Formula; Symmetry; System; Theory; Remark; Result; measured
InAlN2; R-3m; (11-20) surface plane, 6.2-Å-thick slab; HSEsol; -; conduction band minimum below the vacuum level 4.7 eV; -
CsKSnCl6; F-43m; -; HSE06@PBE; -; calculated E_g^dir 3.836 eV; -
β-trisilicon tetranitride; P63/m; (0001) surface plane, 4.4-Å-thick slab; PBE0@PBE; -; conduction band minimum below the vacuum level 3.9 eV; Si3N4 (amorphous): electron affinity 2.1 eV
Ni8SnGeSi6; Amm2; -; PBEsol; -; mean atomic volume 12 Å^3/atom; -
cesium hexafluorotitanate(IV); P-3m1; -; PBE; -; mean atomic volume 20 Å^3/atom; volume 18.59 Å³/atom (295 K, diffraction)
Al10Sb5PAs4; P1; -; PET-MAD-S 1.6 (machine-learned potential); -; "modulus of rigidity (Hill average) 33.81 GPa; Young's modulus (Voigt–Reuss–Hill average) 85.13 GPa; Γ-point frequency of the computational cell's topmost phonon branch 384.1 1/cm; enthalpy of mixing ΔH_mix from the Imm2 end members Al5P3As2 and Al5Sb3As2 14.18 meV/atom"; -
CuZn; R-3m; (10-10) surface, 6.0 Å film; rev-vdW-DF2; -; calculated electronic band gap 0.0 eV; bulk CuZn (Pm-3m): band gap 0 eV (metallic, no gap)
RuIrSi4; P4/mmm; -; r2SCAN; -; density of electronic states g(E) within roughly 0.4 eV on either side of the Fermi level 0.506 states/eV per atom; -
Cd3Hg2Zn2Te7; R3m; -; PET-OMat-S+D3(BJ) (machine-learned potential); -; bulk modulus 41 GPa; -
K4HgPAs; R3m; Ge substituting for As, 1 in 4; PBEsol; -; "lattice parameter a 5.654 Å; lattice parameter c 27.39 Å; mean dopant–nearest-neighbour distance 2.499 Å; relative change in mean atomic volume 0.872 %"; -
VWGe2Si2; Cmmm; (010) surface plane, 16.1-Å-thick slab; PBE; -; "mean nearest-neighbour distance 2.586 Å; film thickness t from the outermost nuclear positions 15.25 Å; shortest interatomic distance 2.407 Å"; -
TaPtAl2; Pmc21; -; r2SCAN; doubtful: it includes the strain energy of another functional's geometry; heat of formation -0.5 eV/atom; -
rutile GeO2; P42/mnm; neutral Li interstitial, 24-atom cell, O-rich; PBE; doubtful: it includes the strain energy of another functional's geometry; formation energy 0.5 eV; -
TiNb5W2C4; Pm; -; PBEsol; -; W–neighbour distance averaged over the 3 closest atoms 2.129 Å; -
NiTiCl6; R3; free-standing 2D crystal, 2-layer stack; PBE+D3(BJ); -; cleavage energy 0.2 J/m^2; -
wurtzite aluminium arsenide; -; (11-20) surface plane, 10.0-Å-thick slab; PBE+D3(BJ)-ATM; -; calculated electronic band gap 1.6 eV; bulk AlAs (zincblende, F-43m): band gap 2.13 eV (300 K, indirect)
BiSb3SeTe5; Cm; neutral Te monovacancy (site 3 of 5), 30-atom cell, μ_i = μ_i(pure element); PBE+D4; doubtful: it includes the strain energy of another functional's geometry; formation energy 1.4 eV; -
Zr3Ti2Si3; P63/mcm; neutral Ti monovacancy, 32-atom cell, μ_i = μ_i(pure element); PBE; -; formation energy 3.1 eV; -
Hf2NbN3; Immm; -; SevenNet-l3i5 (machine-learned potential); -; heat of formation -1.5 eV/atom; -
ScSbSeTe2; R3m; neutral Te interstitial, 35-atom cell, from the pure elements; LDA; doubtful: it includes the strain energy of another functional's geometry; formation energy 2.2 eV; -
Na5AgF6; P2/m; neutral Na monovacancy (site 3 of 3), 24-atom cell, μ_i = μ_i(pure element); WC; doubtful: it includes the strain energy of another functional's geometry; formation energy 4.4 eV; -
Ga2TeSe; Cm; free-standing 2D crystal, number of layers: 1; PBE+D3(BJ); doubtful; ionization potential (IP) 5.3 eV; -
tin(II) oxide; Pmn21; free-standing 2D crystal, 3-layer stack; rev-vdW-DF2; -; cleavage energy 0.3 J/m^2; -
zircon-type lanthanum orthovanadate; -; (110) surface plane, 10.5-Å-thick slab; r2SCAN; -; conduction band minimum below the vacuum level 4.2 eV; -